Calculated properties

crystal; symmetry; system; lab value; functional; remark; result
SiO2; P212121, orthorhombic; ε_biax = +1% in the (010) plane; unstrained SiO2 (P42/mnm): optical gap = 8.75 eV (single crystal, 290 K, optical absorption threshold); HSE06; -; calculated minimum direct band gap 7.483 eV
Be2Zn5S7; R3m; -; -; PBEsol+D3(BJ); -; calculated minimum direct band gap 2.424 eV
NaNbWO6; P-421m, tetragonal; ε_biax = +0.5% in the (001) plane; -; HSE06; -; "calculated minimum direct band gap 3.915 eV; energy relative to the unstrained structure 0.457 meV atom⁻¹; direction-averaged in-plane stress σip (positive for tension) 1.447 GPa"
NaSbSe2; C2/c, monoclinic; -; NaSbSe2 (Fm-3m): band gap = 1.3 eV (298 K, approximate); PBEsol+D3; doubtful: the gap is so narrow that the bands may be crossed or inverted; calculated minimum direct band gap 0.127 eV
ZrSiC2; P63mc, hexagonal; -; -; PBEsol; -; calculated minimum direct band gap 0.843 eV
ordered Ga0.25Al0.75P0.5As0.5; Cmm2, orthorhombic; -; -; HSE06; -; calculated minimum direct band gap 1.941 eV
Cd6S2Se3Te; Cm, monoclinic; ε_biax = +1.6% in the (001) plane; -; HSE06; -; "calculated minimum direct band gap 1.272 eV; energy relative to the unstrained structure 2.839 meV atom⁻¹; direction-averaged in-plane stress σip (positive for tension) 0.984 GPa"
CsKH2I4; I422; -; -; WC; -; calculated minimum direct band gap 3.714 eV
elpasolite Cs2AgBiCl6; -; ε_biax = -1.5% in the (001) plane; -; SCAN+rVV10; -; calculated minimum direct band gap 2.997 eV
UO3; P212121; +5.4% shear strain between [100] and [010]; unstrained UO3 (P21): band gap = 2.17 eV (experimental value quoted from Idriss); HSE06; -; calculated minimum direct band gap 3.839 eV
4H-SnS2; P63mc; -1% uniaxial strain along [11-20]; unstrained SnS2 (CdI2 type (C6), P-3m1): smallest direct gap = 2.88 eV (direct transition, optical absorption); LDA; -; calculated minimum direct band gap 1.476 eV
KLaTi2O6; Amm2, orthorhombic; at the lattice parameters of KLaZr2O6; -; HSE06; -; calculated minimum direct band gap 4.418 eV
SbNS2F6; C2/m, monoclinic; 2 GPa; -; mTASK; -; calculated minimum direct band gap 3.359 eV
SiP2O6F2; P-3; -0.75% biaxial strain in the (0001) plane; -; PBE0; -; calculated minimum direct band gap 9.538 eV
ordered Hg0.8Zn0.2Se0.2Te0.8; I-4m2, tetragonal; ε_biax = -1% in the (001) plane; -; HSE06; -; calculated minimum direct band gap 0.193 eV
Zn6STe5; P3m1, trigonal; ε_biax = -3% in the (10-10) plane; -; evGW0@r2SCAN; -; calculated minimum direct band gap 1.662 eV
BaSr2Lu2O6; I4/mmm, tetragonal; -; -; WC; -; calculated minimum direct band gap 2.432 eV
Rb2MgIBr3; Immm, orthorhombic; -; -; HSE06; -; calculated minimum direct band gap 4.669 eV
ordered Y2Hf1.5Zr1.5O9; Cm, monoclinic; 5 GPa; -; HSE06; -; "calculated minimum direct band gap 4.519 eV; harmonic average of the effective mass of holes over crystal directions 1.275 m₀"
Ti2PdS6; P-1; -; -; GLLB-SC; -; calculated minimum direct band gap 1.048 eV
α-CdIn2Se4; -; -; smallest direct gap = 1.72 eV (pseudocubic, 300 K, optical); B3LYP; -; calculated minimum direct band gap 1.883 eV
In2Ga4Te3S3; Cm, monoclinic; under +4.5% shear between [010] and [001]; -; HSE06+D3(BJ); -; calculated minimum direct band gap 1.858 eV
LiAgAl2Sn2Se8; Imm2; +0.5% uniaxial strain along [001]; -; r2SCAN; -; calculated minimum direct band gap 0.455 eV
Bi2GeO5; Cmc21, orthorhombic; -; Bi2GeO5 (orthorhombic, Cmc21): optical gap = 3.35 eV (powder, nanostructure, from absorption edge near 370 nm, nanosheet microflowers, UV-vis diffuse reflectance); PBEsol; -; calculated minimum direct band gap 2.523 eV
C20H16Br2; P-1, triclinic; 4.5 GPa; -; HSE06+D3; -; calculated minimum direct band gap 4.090 eV
ZnTa2O6; C2, monoclinic; ε_biax = +1.2% in the (001) plane; unstrained ZnTa2O6 (Pbcn): band gap = 4.36 eV; LAK; -; calculated minimum direct band gap 4.612 eV
ZnNbVO6; Cm, monoclinic; -; -; HSE06; -; calculated minimum direct band gap 4.063 eV
WS2; -; sheet, -0.5% biaxial strain in its plane; -; GFN1-xTB (tight binding); -; calculated minimum direct band gap 2.248 eV
ordered Mg0.4Cd0.4Zn0.2S; Cm, monoclinic; -; -; PBEsol; -; calculated minimum direct band gap 1.934 eV
Ag3HfF7; Cm, monoclinic; ε = +2.4% along [100], all other strain components zero; -; HSE06; -; calculated minimum direct band gap 3.556 eV
4H-ZnS; P63mc; -2% uniaxial strain along [1-100]; unstrained ZnS (4H, P63mc): band gap = 3.85 eV; HSE06; -; calculated minimum direct band gap 3.291 eV
Cs3VO2S2; Imm2, orthorhombic; -; -; r2SCAN; -; calculated minimum direct band gap 2.728 eV